Calculated properties

## MgZn2Sc2O6 (space group R3m)
SevenNet-l3i5 (machine-learned potential) results
single-crystal elastic constant C44: 47.70 GPa
polycrystalline Poisson's ratio ν (Hill average): 0.332
polycrystalline longitudinal sound velocity: 7.118 km/s
S-wave velocity of the polycrystalline material: 3.571 km/s
Debye temperature from elastic wave velocities: 512.9 K

## tetragonal CrRh$_{4}$ (space group I4/m)
rev-vdW-DF2 results
remark: doubtful: it includes the strain energy of another functional's geometry
ΔE$_{f}$: -0.05 eV atom⁻¹

## tetragonal HfZrGe$_{2}$O$_{8}$ (space group I-4)
PET-MAD-S 1.6 (machine-learned potential) results
remark: without LO-TO splitting
highest Γ-point phonon frequency: 791 cm-1

## cubic Rb$_{2}$ZnF$_{6}$ (space group Fm-3m)
r2SCAN results
density: 3.894 g/cm^3
average nearest-neighbor distance ⟨d$_{NN}$⟩: 2.124 Å
a-axis lattice constant: 8.423 Å
mean distance d$_{avg}$ of the 6 nearest atoms from the Zn site: 1.877 Å

## tetragonal YScSe$_{2}$ (space group P4/mmm)
PET-OMat-S (machine-learned potential) results
volume: 22.5 Å^3/atom

## BaLa2SnO6 (space group R3)
r2SCAN results
softest optical mode frequency at q = 0 (negative if unstable): 82.92 cm-1

## orthorhombic SrSn$_{4}$SeS$_{4}$ (space group Imm2)
PET-OMAD-S (machine-learned potential) results
ΔE$_{f}$: -0.80 eV atom⁻¹

## MnP-type NiGe, +2% uniaxial strain along [001]
PBEsol results
mean density of states in a window of roughly ±0.2 eV centred on E$_{F}$: 0.324 states/eV per atom
E$_{strain}$: 1.902 meV/atom
σ$_{uniaxial}$ (tensile > 0): 2.165 GPa

## trigonal FrAg$_{3}$S$_{2}$ (space group P-3m1)
LDA results
theoretical minimum vertical band gap: 2.152 eV

## Pd2GaAl2 (space group P-3m1)
r2SCAN results
ΔE$_{f}$: -0.72 eV atom⁻¹

## tetragonal AuInSn (space group P4$_{2}$/mmc)
MS-B86bl results
ΔE$_{f}$: -0.26 eV atom⁻¹

## monoclinic IrAgCu$_{3}$ (space group Cm), +1.2% biaxial strain in the (001) plane
r2SCAN results
a-axis lattice constant: 4.697 Å
lattice parameter b: 2.713 Å
c lattice constant: 10.73 Å
density: 12.05 g/cm^3
average nearest-neighbor distance ⟨d$_{NN}$⟩: 2.587 Å
minimum first-shell coordination distance d$_{min}$ of Ag: 2.712 Å

## monoclinic YGaAl$_{2}$N$_{4}$ (space group Cm)
PET-OMAD-S (machine-learned potential) results
ΔE$_{f}$: -1.13 eV atom⁻¹

## monoclinic Au$_{2}$Ga$_{2}$Te$_{3}$Se (space group C2), -3.6% biaxial strain in the (001) plane, other dimensions held
PBEsol results
remark: without LO-TO splitting
highest Γ-point phonon frequency: 248 cm-1

## rhombohedral Mg$_{3}$BeS$_{2}$Se$_{2}$ (space group R3m)
PBEsol results
effective mass of electrons: 0.24 m0

## rhombohedral AuSiAs (space group R3m)
PET-OMat-S (machine-learned potential) results
volume: 23.6 Å^3/atom

## cubic LiCu$_{2}$Si (space group Fm-3m)
PBEsol results
volume: 11.4 Å^3/atom
measured: volume 12.04 Å³/atom (diffraction)

## trigonal Ti$_{2}$S$_{2}$SeTe (space group P3m1)
BEEF-vdW results
ΔE$_{f}$: -1.11 eV atom⁻¹

## SiGe (space group Pmma)
HISS results
theoretical VBM–CBM gap: 1.15 eV
measured: Si0.5Ge0.5 (alloy, amorphous): optical gap 1.45 eV (film, hydrogenated a-Si,Ge:H, about 50 at.% Ge, glow discharge, Tauc plot)

## tetragonal BaAgGe$_{3}$ (space group I4mm)
HSE06 results
remark: doubtful: it includes the strain energy of another functional's geometry
ΔE$_{f}$: -0.32 eV atom⁻¹

## cubic NaAg$_{3}$ZrSe$_{4}$ (space group P-43m), +2% biaxial strain in the (111) plane, other dimensions held
M08-HX results
theoretical minimum vertical band gap: 4.909 eV

## orthorhombic Ba$_{2}$Ca$_{2}$ZnCdS$_{6}$ (space group Amm2)
PET-OMat-S (machine-learned potential) results
maximum phonon frequency at Γ (simulation cell): 302.5 cm-1

## tetragonal Ni$_{6}$AlSi (space group P4/mmm)
optB88-vdW results
magnetization M: 0.10 Bohr magnetons per atom

## Cd4SSe2Te (space group P4/mmm)
BEEF-vdW results
ΔE$_{f}$: -0.43 eV atom⁻¹